At the PBEsol level, GeSi5C5Sn in P3m1, trigonal (+1.6% (0001) biaxial strain, out-of-plane dimension fixed) (remark: doubtful) shows an elastic strain energy of 7.662 meV per atom.

According to CHGNet 0.3.0 (machine-learned potential), Nd2Ru2GeSi in P4mm (at 4 GPa) (remark: without LO-TO splitting) has a top zone-centre optical mode of 241 1/cm.

At the rVV10+SOC level, MoNbS2Se2 in P-6m2, hexagonal (constrained to the MoVS2Se2 lattice) shows a N(E) within ~0.2 eV of EF of 0.573 states/eV per atom.

At the r²SCAN level, TiSi in P4/mmm shows an atomic volume of 14.3 Å^3/atom.

According to HSE06, Sr3Ca3Ga4As8 in C2, monoclinic has a theoretical band gap Eg of 1.29 eV.

According to PBEsol, CaLu2Ru in P4/mmm, tetragonal has an incompressibility of 53 GPa.

At the TM level, Ca2NiSbO6 in Fm-3m, cubic shows an atomic volume of 11.5 Å^3/atom.

At the PBEsol level, CoPdSi2 in Pmc21 shows a formation energy from the elements of -0.64 eV/atom.

According to HSE06, RbNbS3 in Amm2 (remark: doubtful: it includes the strain energy of another functional's geometry) has a formation energy from the elements of -1.07 eV/atom.

According to PBEsol, Mg3ZnN in Pm-3m has a Drude plasma energy ħω_p averaged over directions of 4.510 eV, a mean ρ0 × λ over crystal directions of 16.32 10⁻¹⁶ Ω m², a Hill-averaged Poisson ratio of 0.217, a polycrystalline longitudinal sound velocity of 6.619 km s⁻¹, a transverse sound velocity vt of the polycrystalline aggregate of 3.978 km s⁻¹ and a Debye temperature from elastic constants of 527.0 K.

At the LDA level, ZrAl2Si in I4/mmm shows an atomic volume of 16.2 Å^3/atom.

At the PBEsol level, RbKI2O6 in Pm shows a direction-averaged hole mass mh (harmonic mean) of 0.524 m_e.

According to r²SCAN, Ba2GaNbO6 in Fm-3m, cubic (remark: without LO-TO splitting) has a top zone-centre optical mode of 770 1/cm.

According to HSE06, CsRbSF6 in P3m1, trigonal has a me* of 0.90 m_e.

According to LDA, InAuSb2 in P3m1 has an atomic volume of 30.2 Å^3/atom.

According to r²SCAN, Rh2Cu3 in I4/mmm, tetragonal (P = 4 GPa) has a theoretical band gap Eg of 0.00 eV.

At the r²SCAN+SOC level, Cu2InGaTe4 in I-4, tetragonal (ε_biax = +2.25% in the (110) plane) shows a theoretical lowest direct band-gap energy E_dir of 0.209 eV. Experiment gives Cu2InGaTe4 (alloy, I-42d) a band gap of 1.27 eV (film, optical absorption).

According to r²SCAN, cadmium diarsenide in I4122, tetragonal (-2.4% [110] uniaxial strain, lateral dimensions fixed) has an elastic strain energy of 4.233 meV per atom and a tension-positive uniaxial stress of -2.051 GPa.

At the PET-MAD-S 1.6 (machine-learned potential) level, hexagonal WSi2 in P6222 (-0.8% uniaxial strain along [11-20]) shows a softest optical mode frequency at q = 0 (negative if unstable) of 154.1 1/cm.

At the rVV10 level, Ca2PbCl6 in C2/m, monoclinic shows a theoretical lowest direct band-gap energy E_dir of 3.697 eV.

At the WC level, NiAu in P4/nmm (at 4 GPa) shows a magnetic moment of 0.24 μ_B/atom.

According to mBEEF, tetragonal lanthanum vanadate (P = 3 GPa) has an atomic volume of 14.8 Å^3/atom. In experiments on LaVO4 (P21/c) at ambient pressure, the volume is 13.90 Å³/atom (293 K, diffraction).

According to r²SCAN, InScMo2O8 in P-3m1, trigonal has an atomic volume of 17.8 Å^3/atom.

At the LDA level, ZrNbMoRu in F-43m shows a N(E) within ~0.2 eV of EF of 0.755 states/eV per atom and a mean Fermi speed of 4.204 10⁵ m/s.